LaTiNb3 [P4/nmm], no spin by PBE -> energy of formation 0.09 eV per atom
palmierite-type Ba$_{3}$(PO$_{4}$)$_{2}$ by r2SCAN -> volume 14.7 Å³ per atom [observed: volume 14.54 Å³/atom (diffraction)]